Computed values

We ran HSE06+D3 on Xe (space group P63/mmc) (at 4 GPa) and found that its computed minimum vertical band gap is 7.690 eV. Measurements on Xe (solid, Fm-3m) at ambient pressure find a band gap of 9.3 eV (55 K).
When RaAgSF (space group P4/nmm, no. 129) is calculated with PET-MAD-S 1.6 (machine-learned potential), the second-order elastic constant C44 is 21.22 GPa, the Poisson's ratio from the Hill-averaged bulk and shear moduli is 0.336, the polycrystalline longitudinal elastic wave velocity vl is 3.269 km s⁻¹, the transverse sound velocity vt of the polycrystalline aggregate is 1.623 km s⁻¹ and the Debye temperature from elastic constants is 190.5 K.
When B4N2PAs (space group Cm) is calculated with HSE06, the computed band-gap energy is 0.00 eV.
We ran LDA on Co5Ni (space group Cmmm) (+0.8% uniaxial strain along [100]) and found that its total magnetic moment per atom is 1.43 μ_B/atom.
When AgAu3Al4O8 (space group R-3m) is calculated with PBEsol, the incompressibility is 185 GPa.
When the Mn-Fe compound MnFe₂ (space group Fmmm, no. 69) (+0.8% biaxial strain parallel to (001)) is calculated with r²SCAN, the density of electronic states g(E) within roughly 0.2 eV on either side of the Fermi level is 0.790 states/eV per atom, the Fermi velocity averaged over the Fermi surface is 3.575 10⁵ m/s, the spin polarisation near the Fermi level is 48.78 % and the maximum spin magnetic moment on a single atom is 2.424 μ_B.
When the Fe-Ga compound Fe₁₃Ga₃ (space group Amm2, no. 38) (at 5 gigapascals) is calculated with r²SCAN, the a is 8.102 angstrom, the unit-cell parameter b is 5.651 angstrom, the unit-cell edge length c is 8.204 angstrom, the calculated density is 8.268 g/cc, the average nearest-neighbor distance ⟨dNN⟩ is 2.450 angstrom and the minimum first-shell distance around Fe is 2.438 angstrom.
When AuAlO₂ (gold aluminum oxide) (space group R3m, no. 160) is calculated with PBEsol, the density of electronic states g(E) within roughly 0.2 eV on either side of the Fermi level is 0.746 states/eV per atom and the Fermi velocity averaged over the Fermi surface is 1.002 10⁵ m/s.
When NbMoS4 (space group R3m) is calculated with v2-sregTM, the computed band-gap energy is 0.00 eV.
When tantalum disulfide (space group Pa3̄, no. 205) is calculated with r2SCAN+D3(BJ), the density of electronic states g(E) within roughly 0.4 eV on either side of the Fermi level is 0.816 states/eV per atom and the energy difference ΔE with respect to the P6̄m2 phase is 424.3 meV/atom.
We ran MACE-MPA-0 (machine-learned potential) on calcium metatantalate (space group C2/m, no. 12) and found that its isotropic shear modulus μ (Hill approximation) is 52.09 GPa, its polycrystalline Young's modulus (Hill) is 132.4 GPa, its Poisson's ratio from the Hill-averaged bulk and shear moduli is 0.271, its polycrystalline longitudinal elastic wave velocity vl is 5.070 km s⁻¹, its transverse sound velocity vt of the polycrystalline aggregate is 2.842 km s⁻¹ and its Debye temperature from elastic constants is 388.5 K.
We ran MACE-MPA-0 (machine-learned potential) on LiNa2AgO2 (space group I4/mmm) and found that its incompressibility is 40 GPa.
We ran r²SCAN on cubic hafnium(IV) nitride (+3% biaxial strain parallel to (110)) and found that its mean atomic volume is 11.2 Å³ per atom. In the lab, unstrained Hf3N4 (I-43d) shows a volume of 10.75 Å³/atom (diffraction).
When Pt₂VS₆ (platinum vanadium sulfide) (space group C2/m, no. 12) is calculated with LDA (remark: doubtful: it includes the strain energy of another functional's geometry), the enthalpy of formation is -0.71 eV/atom.
When the Yb-Ru-In compound YbRuIn₂ (space group Cmcm, no. 63) is calculated with PBEsol, the enthalpy of formation is -0.26 eV/atom.
We ran PBEsol on PdPt₃Se₈ (palladium platinum selenide) (space group R3̄, no. 148) (+0.8% biaxial strain parallel to (0001)) and found that its density of electronic states g(E) within roughly 0.4 eV on either side of the Fermi level is 0.593 states/eV per atom, its strain energy is 1.162 meV/atom and its mean in-plane stress σ∥ (positive = tensile) is 1.175 GPa.